r²SCAN+rVV10 run on tetragonal TaCu2LiTe4 [I-42m] finished: volume per atom = 26.6 Å3/atom
r²SCAN run on rock salt carborundum [Fm-3m], spin-paired calculation finished: volume per atom = 8.2 Å3/atom; vs expt.: SiC (R3m): volume 10.33 Å³/atom (diffraction)